First-principles data

1. Hf3C2 [P-3m1]: hybrid DFT (HSE06) (remark: without LO-TO splitting) maximum zone-center phonon frequency (no LO-TO splitting) 602 cm⁻¹
2. CsRbSrS2O8 [R3m]: DFT (r2SCAN) (remark: without LO-TO splitting) maximum zone-center phonon frequency (no LO-TO splitting) 1161 cm⁻¹
3. ScAlN2 [P4/nmm]: DFT (PBEsol) (remark: without LO-TO splitting) maximum zone-center phonon frequency (no LO-TO splitting) 774 cm⁻¹
4. Hf4AgN2S [P-6m2]: DFT (PBEsol) (remark: without LO-TO splitting) maximum zone-center phonon frequency (no LO-TO splitting) 532 cm⁻¹
5. Hf6PtAl2 [P-62m]: DFT (PBEsol) (remark: without LO-TO splitting) maximum zone-center phonon frequency (no LO-TO splitting) 315 cm⁻¹
6. InAl4AsSb4 [R3m]: DFT (PBEsol) (remark: without LO-TO splitting) maximum zone-center phonon frequency (no LO-TO splitting) 348 cm⁻¹
7. MgMnC2O6 [R-3], -1.5% biaxial strain in the (10-10) plane: DFT (PBEsol) (remark: without LO-TO splitting) maximum zone-center phonon frequency (no LO-TO splitting) 1435 cm⁻¹
8. SnS2 [Fd-3m]: r2SCAN+D3(BJ) (remark: without LO-TO splitting) maximum zone-center phonon frequency (no LO-TO splitting) 326 cm⁻¹; vs lab value: SnS2 (P-3m1): highest zone-centre phonon = 339 cm⁻¹ (single crystal, room-temperature far-infrared reflectivity)
9. CsGeTlCl6 [P312]: PET-MAD-S 1.6+D3(BJ) (machine-learned potential) (remark: without LO-TO splitting) maximum zone-center phonon frequency (no LO-TO splitting) 245 cm⁻¹
10. Ti2SnN [R-3m], in the Ti2GeN lattice: PET-OMAD-S (machine-learned potential) (remark: without LO-TO splitting) maximum zone-center phonon frequency (no LO-TO splitting) 654 cm⁻¹
11. Zr2MnVPt4 [Cmmm]: PET-OMat-S (machine-learned potential) (remark: without LO-TO splitting) maximum zone-center phonon frequency (no LO-TO splitting) 236 cm⁻¹
12. Sr2SiO4 [I4/mmm]: rigid-ion Morse (force field) (remark: without LO-TO splitting) maximum zone-center phonon frequency (no LO-TO splitting) 798 cm⁻¹
13. Cu3MoN4 [Pmn21]: DFT (r2SCAN) (remark: without LO-TO splitting) maximum zone-center phonon frequency (no LO-TO splitting) 783 cm⁻¹
14. RbK2TlI4 [P2/m]: DFT (r2SCAN) (remark: without LO-TO splitting) maximum zone-center phonon frequency (no LO-TO splitting) 116 cm⁻¹
15. InS (indium(II) sulfide) [P63/mmc]: PET-OMat-S+D3(BJ) (machine-learned potential) (remark: without LO-TO splitting) maximum zone-center phonon frequency (no LO-TO splitting) 291 cm⁻¹; vs lab value: InS (Pnnm): highest zone-centre phonon = 317.6 cm⁻¹ (single crystal, 300 K, Raman scattering)
16. SrMg2Bi2 [I4/mmm], +1% biaxial strain in the (001) plane: DFT (r2SCAN) (remark: without LO-TO splitting) maximum zone-center phonon frequency (no LO-TO splitting) 246 cm⁻¹
17. Nb4GaSi [I422]: hybrid DFT (HSE06) (remark: without LO-TO splitting) maximum zone-center phonon frequency (no LO-TO splitting) 391 cm⁻¹
18. Ga2AlNP2 [Imm2], pressurized to 2 GPa: DFT (r2SCAN) (remark: without LO-TO splitting) maximum zone-center phonon frequency (no LO-TO splitting) 545 cm⁻¹
19. Pt2S3Te [P3m1], (0001) biaxial strain, ε = +1.5%: rVV10 (remark: without LO-TO splitting) maximum zone-center phonon frequency (no LO-TO splitting) 297 cm⁻¹
20. KGaSnS4 [I-4], (001) biaxial strain, ε = +0.75%: DFT (r2SCAN) (remark: without LO-TO splitting) maximum zone-center phonon frequency (no LO-TO splitting) 368 cm⁻¹
21. ZrGeO4 (zirconium orthogermanate) [I41md]: DFT (PBEsol) (remark: without LO-TO splitting) maximum zone-center phonon frequency (no LO-TO splitting) 808 cm⁻¹; vs lab value: ZrGeO4 (I41/a): highest zone-centre phonon = 802 cm⁻¹ (powder, Raman spectroscopy)
22. CdZnHg2STe3 [Amm2], -0.8% biaxial strain in the (001) plane: PET-OMat-S (machine-learned potential) (remark: without LO-TO splitting) maximum zone-center phonon frequency (no LO-TO splitting) 214 cm⁻¹
23. LaHgHfP3 [P21/m]: DFT (r2SCAN) (remark: without LO-TO splitting) maximum zone-center phonon frequency (no LO-TO splitting) 359 cm⁻¹
24. Al5P2As3 [I-4m2]: PET-OMAD-S (machine-learned potential) (remark: without LO-TO splitting) maximum zone-center phonon frequency (no LO-TO splitting) 442 cm⁻¹
25. NiWS4 [P2/c]: DFT (r2SCAN) (remark: without LO-TO splitting) maximum zone-center phonon frequency (no LO-TO splitting) 427 cm⁻¹
26. Ti2NbGa [Fm-3m]: PET-OMat-S (machine-learned potential) (remark: without LO-TO splitting) maximum zone-center phonon frequency (no LO-TO splitting) 235 cm⁻¹
27. HfSn3S3Se5 [P3m1]: MACE-MPA-0+D3(BJ) (machine-learned potential) (remark: without LO-TO splitting) maximum zone-center phonon frequency (no LO-TO splitting) 314 cm⁻¹
28. InAl5P6 [C222]: DFT (PBEsol) (remark: without LO-TO splitting) maximum zone-center phonon frequency (no LO-TO splitting) 442 cm⁻¹
29. SrZrP2O8 [C2/m], in the SrZrAs2O8 lattice: DFT (r2SCAN) (remark: without LO-TO splitting) maximum zone-center phonon frequency (no LO-TO splitting) 1175 cm⁻¹
30. RbGaTe2 [I4/mcm]: DFT (PBEsol) (remark: without LO-TO splitting) maximum zone-center phonon frequency (no LO-TO splitting) 222 cm⁻¹
31. Mg2Y [I4/mmm]: DFT (PBEsol) (remark: without LO-TO splitting) maximum zone-center phonon frequency (no LO-TO splitting) 228 cm⁻¹
32. WIr3 [Pm-3m]: MACE-MPA-0 (machine-learned potential) (remark: without LO-TO splitting) maximum zone-center phonon frequency (no LO-TO splitting) 161 cm⁻¹